DFT results

Formula & Space group & Case & experiment & Theory & Volume per atom [Å3/atom] \\
\hline
Br2 Fr2 O1 Rb2 & I4/mmm & - & - & r2SCAN & 40.2 \\
NaPdGe & P213 & - & - & r2SCAN & 23.1 \\
Ta2Os4IrSiB2 & P4/mbm & - & - & PBE & 13.0 \\
Ag2GaAlTe4 & I-4 & - & - & r2SCAN & 30.7 \\
monoclinic calcium ferrate(IV) & - & - & - & HSE06 & 10.6 \\
Al3 Cl3 I12 La2 & R3 & - & - & r2SCAN & 64.1 \\
Ag1 K2 Se4 Ta1 & Fddd & - & - & r2SCAN+rVV10 & 29.8 \\
ordered BiI₁.₅Cl₁.₅ & Fdd2 & - & - & LDA & 35.4 \\
iron disilicide (FeSi₂) & C2/m & - & FeSi2 (P4/mmm): volume 12.47 Å³/atom (diffraction) & r2SCAN & 12.0 \\
ScTiNi2Sn & P4/mbm & - & - & r2SCAN & 15.9 \\
LiLa3SnS7 & P63 & - & - & r2SCANh & 23.4 \\
lithium hexafluorobismuthate (LiBiF₆) & R-3 & - & volume 13.55 Å³/atom (diffraction) & r2SCAN & 13.2 \\
K2Mn3S4 & P2/c & - & - & r2SCAN+rVV10 & 22.8 \\
mercuric selenide (HgSe) & Pa-3 & - & HgSe (F-43m): volume 28.07 Å³/atom (diffraction) & PBE & 27.8 \\
As4 K4 Ra2 Sn1 & Cc & - & - & r2SCAN+rVV10 & 35.7 \\
Au1 Ba1 Ga1 & P2₁3 & - & - & r2SCAN & 28.2 \\
Pd3Te2 & Cmcm & - & - & r2SCAN & 19.8 \\
P4N2H4S4 & P1 & - & - & r2SCAN+D4 & 17.2 \\
As2 Cs1 In3 Se2 & I-4m2 & - & - & r2SCAN+rVV10 & 30.5 \\
C3 Cr1 V2 & P6₃/mmc & - & - & PBE & 8.9 \\
Cd1 Mg4 N4 Zn1 & R-3m & - & - & r2SCAN & 14.2 \\
In1 O2 Y1 & P6₃mc & spin-unpolarized & - & PBE & 18.2 \\
Al5 Ce1 Cu2 & Immm & - & - & r2SCAN & 17.2 \\
Mn1 Sb4 Se7 & C2/m & - & - & r2SCAN+rVV10 & 26.5 \\